Calculations on rhombohedral NiBa3O4 in R-3c, No. 167 (+1.2% uniaxial deformation along [11-20]) with HSE06 yield an atomic volume of 19 Å³/atom. With PET-OMat-S (machine-learned potential), we obtain for cubic BaKAs in F-43m, No. 216 an atomic volume of 41 Å³/atom. With r²SCAN, we obtain for orthorhombic Si2CGe in Pmm2, No. 25 (-1.5% uniaxial deformation along [010]) an atomic volume of 15 Å³/atom. With r²SCAN, we obtain for monoclinic HfCd2O4 in C2/m, No. 12 (+1.5% biaxial strain parallel to (001)) an atomic volume of 14 Å³/atom. Calculations on orthorhombic Ni5Zr in Cmmm, No. 65 with vdW-DF3-opt2 yield an atomic volume of 12 Å³/atom. With AM05, we obtain for trigonal Hg3Pb3Se5Te in P3m1, No. 156 an atomic volume of 35 Å³/atom. Calculations on orthorhombic AlGa5P4Sb2 in Pmm2, No. 25 with r²SCAN yield an atomic volume of 23 Å³/atom. With r²SCAN, we obtain for orthorhombic Ag3CuNb6 in Amm2, No. 38 an atomic volume of 17 Å³/atom. With r²SCAN+SOC, we obtain for orthorhombic AuZnPd2Sc2 in Amm2, No. 38 an atomic volume of 17 Å³/atom. Calculations on tetragonal CdZnGeSe4 in I-4, No. 82 with r²SCAN yield an atomic volume of 27 Å³/atom. When unstrained SnBa2O4 (I4/mmm) is measured, the volume is 16.17 Å³/atom (diffraction). With PET-OMAD-S (machine-learned potential), we obtain for Ruddlesden-Popper SnBa2O4 (-0.5% uniaxial deformation along [001]) an atomic volume of 16 Å³/atom. With MACE-MPA-0 (machine-learned potential), we obtain for orthorhombic Zn5TeSe4 in Immm, No. 71 an atomic volume of 20 Å³/atom. Measurements on NiCN2 (P63/mmc) find a volume of 9.98 Å³/atom (293 K, diffraction). Calculations on rhombohedral NiCN2 in R-3m, No. 166 with r²SCAN+rVV10 yield an atomic volume of 10 Å³/atom. Calculations on trigonal Al8LaZn3 in P3m1, No. 156 with GGA-PBEsol yield an atomic volume of 19 Å³/atom. Calculations on orthorhombic Al2GaAs2Sb in Imm2, No. 44 with PET-OMAD-S (machine-learned potential) yield an atomic volume of 25 Å³/atom. Calculations on tetragonal YLa3O4Br2I2 in I4mm, No. 107 with HSE06+D3(BJ) yield an atomic volume of 22 Å³/atom. With GGA-PBEsol, we obtain for K6Hg3O in C2/m (at 3 GPa) an atomic volume of 29 Å³/atom. Calculations on tetragonal CdBeO2 in I-42d, No. 122 with r²SCAN yield an atomic volume of 10 Å³/atom. With r²SCAN+rVV10, we obtain for tetragonal SiAs in I4mm, No. 107 an atomic volume of 18 Å³/atom. Calculations on monoclinic TiSc4O8 in C2/m, No. 12 (+0.75% biaxial strain parallel to (010)) with GGA-PBEsol yield an atomic volume of 12 Å³/atom. With GGA-PBEsol, we obtain for rhombohedral Sn3TiC4 in R3m, No. 160 an atomic volume of 15 Å³/atom. With GGA-PBEsol, we obtain for tetragonal HgNaCsO2 in I4mm, No. 107 an atomic volume of 24 Å³/atom. With LDA, we obtain for orthorhombic NiPtRu2 in Cmmm, No. 65 (+2.4% biaxial strain parallel to (100)) an atomic volume of 13 Å³/atom. With MACE-MPA-0 (machine-learned potential), we obtain for monoclinic NbScSe4 in C2/m, No. 12 an atomic volume of 28 Å³/atom.